At the DFT-LDA level, Cd5SSe2Te2 (space group R3m) shows a volume per atom of 22.9 Å³ per atom. At the PET-OMat-S (machine-learned potential) level, Ga3AlP2Sb2 (space group R3m) shows a Hill-averaged shear modulus G_H of 31.96 GPa, a Hill-averaged Young's modulus of 80.44 GPa, a C11 of 98.55 GPa, a C12 of 33.16 GPa, a C13 of 30.49 GPa and a C33 of 115.3 GPa. According to HSE06 hybrid DFT, orthorhombic LaScO3 (space group Pnma) (-0.8% biaxial strain in the (001) plane) has a calculated smallest direct gap of 5.837 eV, a strain energy of 1.505 meV per atom and a mean biaxial stress (tension positive) of -2.293 GPa. In experiments on unstrained LaScO3 (Pnma), the band gap is 6.0 eV (onset of optical conductivity). According to r2SCAN meta-GGA, Cd3Hg2Se5 (space group I-4m2) has a volume per atom of 29.1 Å³ per atom. At the r2SCAN+D4 level, AuPS2 (space group Pm) shows a volume per atom of 22.1 Å³ per atom. According to DFT (PBEsol), Er2ScInO (space group P4/mmm) (remark: doubtful) has a density of 8.627 g cm⁻³, an a-axis length of 4.701 Å, a c-axis length of 4.445 Å and a mean distance between the erbium site and the 2 closest atoms of 2.350 Å. According to r2SCAN+D3(BJ), BTe (space group R-3m) has a density of 5.563 g cm⁻³, an avg. NN distance r_NN of 1.988 Å, an a-axis length of 3.567 Å, a c-axis length of 22.50 Å and a mean distance between the boron site and the 4 closest atoms of 2.144 Å. According to mBEEF, Nb5VIn2 (space group I4/mmm) has a N(E) within ~0.2 eV of E_F of 0.591 states/eV per atom. At the PET-OMAD-S (machine-learned potential) level, Hg5STe4 (space group Imm2) shows a lowest zone-centre optic mode frequency (negative when imaginary) of 13.02 cm-1. At the r2SCANh level, Te (space group R-3) (at 0.5 GPa) shows a volume per atom of 36.3 Å³ per atom. When Te (P3121) at ambient pressure is measured, the volume is 34.00 Å³/atom (diffraction). At the SevenNet-l3i5 (machine-learned potential) level, Rh3CoGa2 (space group P2/m) shows a heat of formation of -0.43 eV per atom. According to DD-RSH-CAM, MgZnO2 (space group P-6m2) (+3% equibiaxial strain in (10-10)) has a calculated smallest direct gap of 5.148 eV. Measurements on MgZnO2 (alloy, P63mc) find a band gap of 4.5 eV (film). According to HSE06 hybrid DFT, TiTaNi2Al4 (space group Pmm2) has an elastic-constant Debye temperature T_D of 376.2 K. At the DD-RSH-CAM level, GaSc3N4 (space group R-3m) shows a calculated energy band gap of 1.73 eV. According to HSE06 hybrid DFT, TaNb3P3N (space group Cm) has a calculated energy band gap of 0.00 eV. According to HLE16, RbLi2InCl6 (space group R-3) has a m_e* of 2.27 m₀. At the DD-r2SCANH level, KSnAlF6 (space group P1) shows a calculated smallest direct gap of 8.457 eV. According to r2SCAN+rVV10, CdO (space group F-43m) has a calculated energy band gap of 0.00 eV. Experimentally, CdO (phase not stated) has an optical gap of 2.1 eV (table mostly from optical gaps). According to DFT (PBEsol), TaCu3 (space group P4/mmm) has a N(E) within ~0.2 eV of E_F of 0.581 states/eV per atom, a mean Fermi velocity ⟨v_F⟩ of 5.183 10⁵ m/s, an unscreened plasma energy averaged over polarisation directions of 6.207 eV, a Drude ħω_p (ab-plane component) of 6.922 eV, a Drude plasma frequency for light polarized along c of 4.446 eV and a directionally averaged resistivity–mean free path product of 7.771 10⁻¹⁶ Ω m². According to DFT-LDA, CuAu-ordered GaAlN2 (space group P-4m2) has a directionally averaged hole effective mass (harmonic mean) of 0.546 m₀. According to r2SCAN meta-GGA, PdPt3Al8 (space group Pm-3m) has a heat of formation of -0.90 eV per atom. According to TPSS, Y2Ir2Zn (space group Immm) has a N(E) within ~0.2 eV of E_F of 0.490 states/eV per atom. At the DFT (PBEsol) level, Rh3Al (space group Pm-3m) shows a density of 10.31 g cm⁻³, an avg. NN distance r_NN of 2.674 Å, an a-axis length of 3.781 Å and a mean distance between the aluminum site and the 12 closest atoms of 2.674 Å. In experiments on Rh3Al (Pm-3m), a = 3.808 Å (Cu3Au type). In experiments on Rh3Al (phase not stated), the density is 10.089 g/cm³ (X-ray). At the DFT (PBEsol) level, Mg3ZnTe4 (space group P-43m) (remark: without LO-TO splitting) shows a highest Γ-point phonon frequency of 272 cm-1. According to HSEsol, HfV2WN4 (space group Pmm2) has a calculated energy band gap of 0.00 eV. At the DFT-LDA level, Ca2MgY3Te3Se3 (space group Cm) (remark: doubtful: it includes the strain energy of another functional's geometry) shows a mixing energy relative to CaYTeSe and MgYTeSe in the R3m structure of 8.396 meV per atom. According to PET-OMAD-S+D3(BJ) (machine-learned potential), GaAl2P3 (space group P3m1) (-0.8% strain applied along the [0001] axis) has a strain energy of 0.545 meV per atom and a uniaxial stress σ (positive in tension) of -1.113 GPa. According to SevenNet-0 (machine-learned potential), Zr4CdSiC2 (space group P-6m2) has a volume per atom of 17.4 Å³ per atom. At the r2SCAN+D3(BJ)-ATM level, titanite-type CaAlSiO4F shows a heat of formation of -3.47 eV per atom. In experiments on CaAlSiO4F (C2/c), the formation enthalpy is -2733 kJ/mol (298.15 K, thermodynamic retrieval using the calorimetric entropy). According to SCAN+rVV10, Tl2MnCl5Br (space group I4mm) (remark: doubtful: it includes the strain energy of another functional's geometry) has a heat of formation of -1.21 eV per atom. According to DFT-LDA, Ga2Al3P4As (space group Imm2) (+1.2% equibiaxial strain in (010)) has a strain energy of 3.187 meV per atom and a mean biaxial stress (tension positive) of 2.120 GPa. At the DFT (PBEsol) level, infinite-layer CaCuO2 (-1.6% equibiaxial strain in (110)) shows a total EPC strength λ of 0.110 and an electron mean free path λ (300 K) of 33.34 nm.